DFT results

orthorhombic Y₂NiPdAs₂ in Pmc2₁ by PET-OMAD-S (machine-learned potential) => cell volume per atom 18.7 Å³/atom
orthorhombic C₆H₅I₂N in P2₁2₁2₁, -1% (010) biaxial strain by r2SCAN+D3(BJ) => cell volume per atom 14.3 Å³/atom [experimental value: unstrained C6H5I2N (P212121): volume 14.58 Å³/atom (200 K, diffraction)]
orthorhombic TaFePd₄ in Cmmm by MACE-MPA-0 (machine-learned potential) => cell volume per atom 15.1 Å³/atom
rhombohedral C₆H₁₂N₃OP in R3m by rVV10 => cell volume per atom 7.8 Å³/atom [experimental value: volume 7.89 Å³/atom (diffraction)]
SrFeBi2O6 in R3, +1% uniaxial strain along [0001] by PET-OMat-S (machine-learned potential) => cell volume per atom 15.3 Å³/atom
Cs3RbIr2Cl2Br10 in Pmm2, at 8 GPa by DFT (PBEsol) (remark: doubtful) => cell volume per atom 24.4 Å³/atom
monoclinic Ga₄PAsBiSb in Pm by PET-MAD-S 1.6 (machine-learned potential) => cell volume per atom 25.9 Å³/atom
orthorhombic Ti₃Sn by HSE06 hybrid DFT => cell volume per atom 17.6 Å³/atom
trigonal Ti₃TaAl₂N₂ in P3̄m1, uniaxial strain ε = -1% along [112̄0] by r2SCAN meta-GGA => cell volume per atom 13.2 Å³/atom
tetragonal NbRuN in P4/nmm by r2SCAN meta-GGA => cell volume per atom 12.0 Å³/atom
Zr3O in R-3c by DFT-LDA => cell volume per atom 17.1 Å³/atom [experimental value: volume 17.83 Å³/atom (diffraction)]
orthorhombic LiHTe in Pmc2₁, +1.5% (100) biaxial strain by rev-vdW-DF2 => cell volume per atom 23.2 Å³/atom
nickeline (NiAs) in P63/mmc, +1.5% biaxial strain in the (10-10) plane by WC => cell volume per atom 14.2 Å³/atom [experimental value: unstrained NiAs (P63/mmc): volume 14.07 Å³/atom (diffraction)]
Cd4SnSiO8 in P2/m by r2SCAN meta-GGA => cell volume per atom 11.9 Å³/atom
BaCrO4 in I41/a, at 2.5 GPa by r2SCAN meta-GGA => cell volume per atom 15.2 Å³/atom [experimental value: BaCrO4 (Pnma) at ambient pressure: volume 15.38 Å³/atom (diffraction)]
CaAg6Ge2 in P4/mmm, +1% biaxial strain in the (001) plane by HSE12s => cell volume per atom 19.8 Å³/atom
tetragonal BaCaMnO₄ in I4mm, uniaxial strain ε = +0.5% along [001] by r2SCAN meta-GGA => cell volume per atom 13.3 Å³/atom
hexagonal La₁₂CoAuIn₄ in P6̄2m by r2SCAN+rVV10 => cell volume per atom 30.8 Å³/atom
C10O10Mn2 in C2/c by rVV10 => cell volume per atom 14.9 Å³/atom [experimental value: volume 15.31 Å³/atom (120 K, diffraction)]
RbHgNO3Cl2 in P63/mmc by SevenNet-l3i5 (machine-learned potential) => cell volume per atom 22.0 Å³/atom
triclinic Ba₂Sr₂SnS₅ in P1, P1 ordering, 56% unlike pairs by DFT (PBEsol) => cell volume per atom 28.4 Å³/atom
orthorhombic AlTaO₄ in Cmc2₁ by DFT (PBEsol) => cell volume per atom 11.9 Å³/atom [experimental value: AlTaO4 (C2/m): volume 11.73 Å³/atom (diffraction)]
PbCd3S4 in Pm, +1.5% biaxial strain in the (001) plane by LAK => cell volume per atom 29.1 Å³/atom
rhombohedral Na₅H₄F in R3̄m, -1% (0001) biaxial strain by PET-MAD-S 1.6 (machine-learned potential) => cell volume per atom 13.0 Å³/atom
rhombohedral ordered Cd₀.₂Hg₀.₄Zn₀.₄S in R3m, under 2 GPa pressure by HSE06 hybrid DFT => cell volume per atom 22.7 Å³/atom
tetragonal AlIrLi₂ in I4/mmm by r2SCAN meta-GGA => cell volume per atom 13.7 Å³/atom
Ba2SrZr2TiO9 in P-3m1 by HSE06 hybrid DFT => cell volume per atom 13.8 Å³/atom
TiPd2Au4 in C2/m by DFT (PBEsol) => cell volume per atom 15.9 Å³/atom
tetragonal Mo₅Ni₄ in I4/mmm, uniaxial strain ε = +2% along [110] by DFT (PBEsol) => cell volume per atom 13.1 Å³/atom
Co4CuAl5 in R-3m, +1% biaxial strain in the (0001) plane by EAM (force field) => cell volume per atom 13.3 Å³/atom
orthorhombic C₇BrF₄N in Pna2₁, under 2 GPa pressure by DFT-LDA => cell volume per atom 11.7 Å³/atom [experimental value: C7BrF4N (Pna21) at ambient pressure: volume 14.34 Å³/atom (180 K, diffraction)]
orthorhombic Ga₂PN in Pmc2₁ by GAM => cell volume per atom 16.2 Å³/atom